Computed values

With TASK, we obtain for Dy2O3 (space group R-3c) (remark: 4f levels left out) a calculated band gap of 6.46 eV. When Dy2O3 (Ia-3) is measured, the band gap is 4.9 eV (optical edge).
Calculations on Ti5Rh8Ga3 (space group #8) with r2SCAN (remark: the magnetic order is undecided) yield a net magnetic moment of 0.00 μB/atom.
Calculations on Ta3Sn (space group #223) with PBEsol yield a bulk modulus of 193 GPa.
Calculations on ZrWTeO8 (space group #1) with r2SCAN yield a shear modulus of 79 GPa and a Young's modulus of 189 GPa.
With r2SCAN, we obtain for the (01-15) surface of SrAgTiTaO6 (space group R3) a surface energy of 1.10 J/m2.
With r2SCAN, we obtain for Ta4Mo9Sb4 (space group #12) a formation energy of -0.04 eV/atom.
Calculations on KLa2Te3 (space group P-3m1) with r2SCAN yield a net magnetic moment of 0.00 μB/atom.
With a hybrid's calculation of manganese's light (HSE06 ΔSCF on r2SCAN+U's structure, scaled to measurement), we obtain for NaSrMoReO8 (space group #82) an energy of Mn²⁺'s emission of 2.44 eV.
With HSE06, we obtain for Mg3(BO3)2 (space group Pnnm) a formation energy of -2.76 eV/atom.
With r2SCAN, we obtain for Ti7In2B12 (space group #187) a formation energy of -0.97 eV/atom.
With r2SCAN+U, scaled to measurement, we obtain for cubic double perovskite barium magnesium tungstate an energy of Mn²⁺'s emission from r2SCAN+U of 1.66 eV.
Calculations on In2GaAlP4 (space group P-42c) with r2SCAN yield a net magnetic moment of 0.00 μB/atom.
Calculations on In2GaO4(OH) (space group #31) with a learned potential, on slabs that it relaxed and DFT didn't yield a mean surface energy of the equilibrium shape, from slabs that a learned potential relaxed and DFT didn't of 1.01 J/m², a share of the equilibrium shape on its main form of face, from slabs that a learned potential relaxed and DFT didn't of 51 %, a flatness of the equilibrium shape, from slabs that a learned potential relaxed and DFT didn't of 2.13, an elongation of the equilibrium shape, from slabs that a learned potential relaxed and DFT didn't of 1.08 and a sphericity of the equilibrium shape, from slabs that a learned potential relaxed and DFT didn't of 0.81.
With RPA, on RPBE's structures, we obtain for the (110) surface of HfTiN2 (space group P4/mmm) an adsorption energy of CO in the RPA of -0.48 eV.
With r2SCAN, we obtain for PbTi15O32 (space group P-4m2) a shear modulus of 55 GPa and a Young's modulus of 150 GPa.
Calculations on calcium phosphide (space group #167) with r2SCAN yield a density of 2.09 g/cm³, an energy above competing phases of 35 meV/atom and a cohesive energy of 3.90 eV/atom. In experiments on Ca3P2 (tetragonal), the density is 2.51 g/cm³ (288 K).
Calculations on MnTaTe (space group #216) with HSE06 yield a calculated band gap of 1.04 eV.
With r2SCAN, we obtain for SrZn2Ga2N4 (space group #83) a shear modulus of 69 GPa and a Young's modulus of 177 GPa.
Calculations on ScHf6TaGe16 (space group #5) with PBEsol yield a density of 9.86 g/cm³, an energy above competing phases of 19 meV/atom and a states at Fermi level of 0.27 per eV per atom.
Calculations on Tl15Sr16AuBr32Cl16 (space group #35) with r2SCAN+rVV10 yield a density of 4.87 g/cm³, an energy above competing phases of 64 meV/atom and a cohesive energy of 3.66 eV/atom.
Calculations on Ba3Ir2O9 (space group #167) with r2SCAN+rVV10 yield a density of 7.81 g/cm³, an energy above competing phases of -32 meV/atom and a cohesive energy of 5.36 eV/atom.
Calculations on the (001) surface of YCo2P2 (space group I4/mmm) with r2SCAN yield a work function of 2.64 eV.
With r2SCAN, we obtain for MoB2O6 (space group #2) a bulk modulus of 10 GPa.
Calculations on Cs3Li2GeAsP2 (space group #8) with rev-vdW-DF2 yield a volume of 27.8 Å³/atom.